First-principles data

PBEsol run on willemite-II N4Si3 (I-43d) finished: volume = 9.6 Å³/atom [lab value: N4Si3 (P63/m): volume = 10.40 Å³/atom (295 K, diffraction)]
PET-MAD-S 1.6 (machine-learned potential) run on Mg2SSe (P3m1) finished: volume = 24.5 Å³/atom
PBE run on CN2Nb2Ti (I4mm), [001] axis strained uniaxially by +1.6% finished: volume = 10.7 Å³/atom
PET-OMat-S (machine-learned potential) run on InScN2 (P3m1) finished: volume = 15.2 Å³/atom
PET-OMat-S (machine-learned potential) run on Nb2AlC MAX phase (P63/mmc), +1.5% biaxial strain in the (0001) plane finished: volume = 15.1 Å³/atom
PET-MAD-S 1.6 (machine-learned potential) run on Mo2W3 (Fmmm), (001)-plane biaxial strain: -1% finished: volume = 15.7 Å³/atom
BLYP run on HfO6Si2 (C222) finished: volume = 17.5 Å³/atom
PBEsol run on AuBr (Fm-3m) (remark: doubtful) finished: volume = 22.6 Å³/atom [lab value: AuBr (I41/amd): volume = 27.85 Å³/atom (diffraction)]
PBEsol run on HfZrW2Nb2 (Imm2) finished: volume = 18.7 Å³/atom
MACE-MPA-0 (machine-learned potential) run on ZrSe2 (P42/nmc), at 2 GPa finished: volume = 23.6 Å³/atom
MACE-MPA-0 (machine-learned potential) run on GeNi3Si3Ta (Pm) (remark: doubtful: it relaxed to a cell whose proportions differ from the given one's by over 8%) finished: volume = 13.7 Å³/atom
PBEsol run on Ag9AuGeIn (Pm) finished: volume = 17.1 Å³/atom